First-principles data

MoSe4W, ultrathin sheet, uniaxial strain εyy = +3.6%, y in-plane and ⊥ shortest lattice vector by HSE06 → calculated VBM–CBM gap 1.91 eV
TiWO5 (Pmc21) by r²SCAN+rVV10 → calculated VBM–CBM gap 1.51 eV
HgS2Zn (#160), fixed HgZnSe2 cell by r2SCAN → calculated VBM–CBM gap 0.58 eV
rock-salt ClK by r²SCAN+rVV10 (remark: without LO-TO splitting) → highest-frequency Γ mode without LO–TO splitting 158 cm^-1; vs lab value: highest zone-centre phonon = 145.4 cm⁻¹